Computed values

GGA-PBEsol predicts that ScRh2Cu (space group P4/mmm) (remark: without LO-TO splitting) has an ω_max(Γ) of 253 1/cm.
BEEF-vdW gives triclinic Br2GaI (space group P-1, #2) (at 2 GPa) (remark: without LO-TO splitting) an ω_max(Γ) of 302 1/cm.
PET-OMat-S+D3(BJ) (machine-learned potential) predicts that Ga3Al2PAs4 (space group R3m) (-2.4% uniaxial strain along [11-20], other dimensions held) (remark: without LO-TO splitting) has an ω_max(Γ) of 390 1/cm.
HSE predicts that MgHgSe2 (space group Pmn21) (remark: without LO-TO splitting) has an ω_max(Γ) of 261 1/cm.
r²SCAN predicts that tetragonal AgPoRb (space group P4/nmm, #129) (remark: without LO-TO splitting) has an ω_max(Γ) of 92 1/cm.
MACE-MPA-0 (machine-learned potential) predicts that VCrIr3Fe3 (space group P-6m2) (remark: without LO-TO splitting) has an ω_max(Γ) of 246 1/cm.
GGA-PBEsol gives hexagonal AlHf2 (space group P6_3/mmc, #194) (remark: without LO-TO splitting) an ω_max(Γ) of 305 1/cm.
GGA-PBEsol predicts that triclinic CuGeInSeTe3 (space group P1, #1) (remark: without LO-TO splitting) has an ω_max(Γ) of 233 1/cm.
r²SCAN gives rhombohedral Bi2Ru3Ti2 (space group R3m, #160) (remark: without LO-TO splitting) an ω_max(Γ) of 251 1/cm.
MACE-MPA-0 (machine-learned potential) gives trigonal AlAs2Y (space group P3m1, #156) (remark: without LO-TO splitting) an ω_max(Γ) of 317 1/cm.
r2SCAN+D3(BJ) predicts that 3R-molybdenum disulfide (+1.5% uniaxial strain along [11-20]) (remark: without LO-TO splitting) has an ω_max(Γ) of 468 1/cm. Experiment gives unstrained MoS2 (P63/mmc) a highest zone-centre phonon of 470 cm⁻¹ (300 K, infrared reflectivity).
r²SCAN predicts that CsTlTiF6 (space group P312) (on the lattice of CsTlZrF6) (remark: without LO-TO splitting) has an ω_max(Γ) of 577 1/cm.
GGA-PBEsol predicts that monoclinic MoSi2Ti (space group C2/m, #12) (remark: without LO-TO splitting) has an ω_max(Γ) of 417 1/cm.
GGA-PBEsol gives rhombohedral CdCl6Na2Pb (space group R3, #146) (+0.5% uniaxial strain along [1-100]) (remark: without LO-TO splitting) an ω_max(Γ) of 245 1/cm.
r²SCAN gives tetragonal CuPt4 (space group I4/m, #87) (+0.8% biaxial strain in the (001) plane) (remark: without LO-TO splitting) an ω_max(Γ) of 180 1/cm.
SevenNet-l3i5 (machine-learned potential) gives hexagonal Al3Ir2PdTi3 (space group P-62m, #189) (remark: without LO-TO splitting) an ω_max(Γ) of 324 1/cm.